First-principles data

formula	space group	experiment	functional	remark	atomic volume [Å3/atom]
NbV₅C₄	P4/m	-	LDA	-	9.4
BeTe	F-43m	-	SevenNet-l3i5+D3(BJ) (machine-learned potential)	-	21.7
rhombohedral As₂Te₃	-	As2Te3 (C2/m): volume = 28.35 Å³/atom (300 K, diffraction)	rVV10	doubtful: two programs disagree under rVV10	29.1
HfTa₃	P4/mmm	-	SevenNet-0 (machine-learned potential)	-	19.1
YP₅	P2₁/m	-	GAM	-	20.6
Al3PAs2	C2	-	PBEsol	-	22.0
Sr₂PdGe₂	C2/m	-	SevenNet-l3i5 (machine-learned potential)	-	26.6
TiNb₄Mo₅	P4/mmm	-	PBEsol	-	16.1
Hf₃Co₂Cu	P4/mmm	-	PBEsol	-	15.5
SrIn₅	Cmmm	-	r²SCAN	-	27.7
CsRhSeS	R3m	-	PBEsol	-	23.0
Ba3Pb2Nb4O15	P3m1	-	MACE-MPA-0 (machine-learned potential)	-	14.8
ordered CsPbI₀.₅Br₂.₅	Cm	-	r²SCAN	-	40.4
Co₃Pt₅	P4/mmm	-	MACE-MPA-0 (machine-learned potential)	-	14.1
MoPd2Ge3	Pmc21	-	r²SCAN	-	15.8
ordered Ba₀.₅Ca₀.₅Mg₂Au₃	I4/mmm	-	mBEEF	-	20.3